tetragonal WCu2Ag (space group P4/mmm), fixed WPd2Ag cell by HSE06 -> calculated band gap 0.00 eV
hexagonal CaCN2 (space group P6_3/mmc) by r²SCAN -> lowest optical phonon at the zone centre (negative if imaginary) 35.13 cm⁻¹
hexagonal BaCdOS (space group P6_3mc) by mTASK -> mean electron mass 0.34 m_e
tetragonal CsMg4P2As (space group P4/mmm) by B3LYP -> calculated smallest direct gap 2.717 eV
trigonal CaScCu2Pb2 (space group P-3m1), biaxially strained by +1% in the (0001) plane by r2SCAN+SOC (remark: doubtful) -> energy relative to the unstrained cell 1.514 meV/atom
monoclinic Mg3Hg2Se3Te2 (space group Cm) by PBEsol -> mean distance from the Mg site to its 4 nearest neighbours 2.653 Å
ScGe2 (space group Cmcm) by optB86b-vdW -> calculated band gap 0.00 eV; vs observed: band gap 0 eV (a metal, no gap)
rhombohedral Sb2S2Te (space group R3m) by r2SCAN+rVV10 -> volume 26.9 Å³/atom
monoclinic Ti2W (space group C2/m) by PBEsol -> density of states within about 0.2 eV of the Fermi level 1.517 states/eV per atom
antiperovskite Ni3InN by AM05+U -> calculated band gap 0.00 eV
rhombohedral Ca2Pd3Si (space group R-3m), biaxially strained by +2% in the (11-20) plane by HISS -> density of states within about 0.2 eV of the Fermi level 0.167 states/eV per atom, energy relative to the unstrained cell 8.288 meV/atom, mean in-plane stress, positive in tension 3.551 GPa
orthorhombic HgZn3SeTe3 (space group Pmm2), shear strain of +1.12% between the [100] and [010] directions by PBEsol -> lowest optical phonon at the zone centre (negative if imaginary) 26.88 cm⁻¹
SrHfO3 (space group Cmcm), +2% biaxial strain in the (001) plane, other dimensions held by r²SCAN -> static permittivity 49.0; vs observed: unstrained SrHfO3 (Pnma): static permittivity 31 (ceramic, at 1 MHz)
tetragonal TaPt (space group P4/nmm), biaxially strained by -3% in the (100) plane by HSE06 -> density of states within about 0.2 eV of the Fermi level 0.371 states/eV per atom, mean Fermi velocity 6.664 10⁵ m/s, energy relative to the unstrained cell 24.74 meV/atom, mean in-plane stress, positive in tension -8.038 GPa
cubic ScRhNiCd (space group F-43m) by LDA (remark: without LO-TO splitting) -> top optical phonon 230 cm-1
HfAg5 (space group P4/mmm), -1% biaxial strain in the (001) plane by HSE06 -> volume 18.3 Å³/atom
orthorhombic MgCdSTe (space group Pmm2), biaxially strained by -3% in the (001) plane by revPBE0 -> calculated smallest direct gap 2.583 eV
cubic Mg3HgTe4 (space group P-43m) by PBEsol -> lowest optical phonon at the zone centre (negative if imaginary) 30.74 cm⁻¹, mean lattice thermal conductivity at 300 K with a single isotope of each element 2.283 W/(m K)
monoclinic TaAg2In (space group P2/m) by HSE06 -> density of states within about 0.2 eV of the Fermi level 0.357 states/eV per atom, mean Fermi velocity 4.839 10⁵ m/s
rhombohedral Te2Se (space group R3m), P = 0.5 GPa by PET-MAD-S 1.6+D3(BJ) (machine-learned potential) -> lowest optical phonon at the zone centre (negative if imaginary) 80.49 cm⁻¹, mean lattice thermal conductivity at 300 K 2.355 W/(m K), lattice thermal conductivity across the c axis at 300 K 2.984 W/(m K), lattice thermal conductivity along the c axis at 300 K 1.097 W/(m K), mean lattice thermal conductivity at 300 K with a single isotope of each element 2.370 W/(m K)
hexagonal Hf2CrN (space group P6_3/mmc) by HSE06 (remark: not the ground state) -> density of states within about 0.2 eV of the Fermi level 0.437 states/eV per atom, spin polarisation near the Fermi level -18.30 %, largest spin moment on one atom 4.161 μB
rhombohedral CsRbSn2O3 (space group R-3m), (10-10) in-plane biaxial strain of -2.4%, no out-of-plane cell relaxation by LDA -> lowest optical phonon at the zone centre (negative if imaginary) 35.57 cm⁻¹
hexagonal KYO2 (space group P6_3/mmc) by LDA (remark: without LO-TO splitting) -> top optical phonon 520 cm-1
cubic LiAgTe (space group F-43m) by r²SCAN -> lowest optical phonon at the zone centre (negative if imaginary) 113.0 cm⁻¹